Simulation summary

CaF2 in I41/amd / DFT-r2SCAN / shear modulus 11 GPa / Young's modulus 31 GPa; vs observed: CaF2 (Fm-3m): shear modulus = 42.7 GPa (298 K, ultrasonic pulse superposition), Young's modulus = 98.6 GPa (298 K, Irtran 3)